First-principles data

NbSI2, sheet by DFT (PBEsol) → ionization energy 5.25 eV
monoclinic ZnSnO$_3$ (C2/m) by DFT (PBEsol) → lattice constant a 12.21 Å, lattice constant b 3.225 Å, lattice constant c 6.804 Å, density 6.030 g/cm³, mean distance to the nearest neighbour 1.974 Å, β of the conventional cell 107.5 °
trigonal In$_2$GaP$_2$As (P3m1) by DFT (PBE) (remark: doubtful: the gap is so narrow that the bands may be crossed or inverted) → computed smallest direct gap 0.060 eV
Sc3AlO6 (Cm) by MACE-MPA-0 (machine-learned potential) → volume 12.4 Å³/atom
C15 LuNi$_2$, +0.8% uniaxial strain along [001] by DFT (PBE) → volume 14.8 Å³/atom; vs expt.: unstrained LuNi2 (Fd-3m): volume = 14.81 Å³/atom (diffraction)
monoclinic Hf$_2$VC$_3$ (P2$_1$/m) by DFT (PBE) → energy of formation -0.75 eV/atom
VHfSSe3 (P3m1), -1% uniaxial strain along [11-20] by PBE+D3(BJ) → lattice constant a 3.520 Å, lattice constant c 11.74 Å, density 6.611 g/cm³, mean distance to the nearest neighbour 2.530 Å, shortest distance from Hf to its first shell of neighbours 2.505 Å, longest distance from Hf to its first shell of neighbours 2.646 Å
cubic YSi$_3$ (Pm-3m), at 10 GPa by PET-OMAD-S (machine-learned potential) → lowest optical phonon at the zone centre (negative if imaginary) -39.05 cm⁻¹
tetragonal Sr$_2$ZrRuO$_6$ (P4/mmm), -1% uniaxial strain along [001] by DFT (PBEsol) → spin polarisation near the Fermi level -1.30 %, uniaxial stress, positive in tension -2.956 GPa
hexagonal InGaO$_3$ (P6$_3$/mmc), +2% biaxial strain in the (0001) plane, other dimensions held by mBJ → hole mass (harmonic mean over directions) 1.899 m_e
orthorhombic Sc$_2$InGaN$_4$ (Cmmm) by DFT (PBE) → elastic Debye temperature 646.8 K
rhombohedral TlInNP (R3m), at 1.5 GPa by DFT (LDA) → volume 20.4 Å³/atom